InGa4As3Sb2 (R3m) / DFT-r2SCAN / density of states within about 0.2 eV of the Fermi level 0.021 states/eV per atom
Sr4Zn3F14 (P-62m) / DFT-r2SCAN (remark: doubtful) / hole mass (harmonic mean over directions) 5.854 m_e
triclinic At4 Hf1 (P-1), neutral vacancy on the At sublattice (2-fold site), supercell size: 30 atoms / DFT-PBEsol / net spin moment of the cell 1 μB / largest spin moment on one atom 0.508 μB
cubic Al2 Cr1 Ir1 (Fm-3m), (1 1 0) slab, d_slab = 4.2 Å / DFT-PBEsol / mean distance to the nearest neighbour 2.583 Å / distance between the film's outermost nuclei 2.415 Å / shortest distance between two atoms 2.555 Å
monoclinic Cl1 Hf1 Se2 Tl1 (P21/m) / r²SCAN+rVV10 / hole mass (harmonic mean over directions) 0.584 m_e
trigonal Au2 Ga1 Sc1 Zn2 (P-3m1), (11-20) slab, d_slab = 8.9 Å / TM (remark: doubtful: it includes the strain energy of another functional's geometry) / surface energy 1.3 J/m2
fergusonite lanthanum niobate (C2/c), Ca-on-La substitution, on 1 of 4 sublattice sites / PET-OMat-S+D3(BJ) (machine-learned potential) / substitution energy 3.7 eV
rhombohedral Ni1 S2 Te1 (R-3m), (11-20) slab, d_slab = 5.1 Å / DFT-r2SCAN / density of states within about 0.2 eV of the Fermi level 0.552 states/eV per atom
monoclinic Cd1 Hg2 S1 Se2 (Cm) / rVV10 / calculated gap between filled and empty levels 0.000 eV
monoclinic Al5 Ga1 Se6 (Cm) / PET-OMat-S+D3(BJ) (machine-learned potential) / shear modulus (Hill average) 16.75 GPa / Young's modulus (Hill average) 41.98 GPa / highest zone-centre vibration of the computed cell 445.1 cm⁻¹ / energy of mixing from GaSe and AlSe in the R-3m structure -4.972 meV/atom / Poisson's ratio (Hill average) 0.253
monoclinic ordered Ge1.5Sn1.5Pb (C2) / SevenNet-l3i5 (machine-learned potential) (remark: doubtful: the cell and its end members may not have kept one structure) / energy of mixing from Ge3Sn5 and Ge3Pb5 in the Fmm2 structure 21.05 meV/atom
Ca4Ag3Bi (R-3m) / DFT-HSE06 / formation energy -0.5 eV/atom
tetragonal manganese(II) nitride (I4/mmm) / DFT-PBEsol / density of states within about 0.4 eV of the Fermi level 0.647 states/eV per atom / largest spin moment on one atom 2.317 μB [experiment: ordered moment = 3.4 μB (for Mn, 11 K, neutron powder diffraction)]
monoclinic In2 Lu3 N10 Sc4 Y1 (C2) / DFT-PBEsol / hole mass (harmonic mean over directions) 0.436 m_e / energy of mixing from Y2Sc2InN5 and Lu2Sc2InN5 in the C2 structure -2.415 meV/atom
SrNi2TeO6 (R3) / r²SCAN0 / calculated widest gap near the Fermi level 4.767 eV / calculated gap between filled and empty levels 4.767 eV / largest spin moment on one atom 1.777 μB
orthorhombic Hg2 S3 Zn1 (Cmc21), (1 0 0) slab, d_slab = 6.0 Å / DFT-HSE06 / calculated band gap 2.5 eV
keatite (SiO2) (P43212), B substituting for Si (site 1 of 2), 1 in 12 / DFT-r2SCAN / lattice constant a 7.403 Å / lattice constant c 8.427 Å / mean distance from the doped site to its 4 nearest neighbours 1.453 Å / change in volume per atom -7.708 %
MgIn2Ga (I-4m2) / SevenNet-l3i5 (machine-learned potential) / lowest optical phonon at the zone centre (negative if imaginary) 44.93 cm⁻¹
Rh5CuAl4 (P4/mmm), (110) surface, 4.2 Å film / DFT-HSE06 / work function 4.7 eV
trigonal Hg1 Mg1 S6 Zn4 (P3m1), neutral vacancy on the S sublattice (site 2 of 6), supercell size: 36 atoms, reference: pure elements / PBEsol+D3(BJ) (remark: doubtful: it includes the strain energy of another functional's geometry) / formation energy 4.5 eV
orthorhombic Au2 Cu1 (Pnma) / BLYP (remark: doubtful: it includes the strain energy of another functional's geometry) / formation energy 0.1 eV/atom
monoclinic Bi1 In3 Te6 (P21/m), atomically thin sheet, 1 monolayer / MACE-MPA-0 (machine-learned potential) (remark: doubtful: it includes the strain energy of another functional's geometry) / formation energy -0.2 eV/atom
scandium aluminate perovskite, As-on-O substitution (site 1 of 2), on 1 of 24 sublattice sites / DD-RSH-CAM (remark: doubtful) / calculated widest gap near the Fermi level 2.896 eV
beta-As2Te3 (R-3m), Si substituting for Te (3-fold site), 1 in 21 / r²SCAN+rVV10 / mean distance from the doped site to its 3 nearest neighbours 2.531 Å / change in volume per atom -1.678 %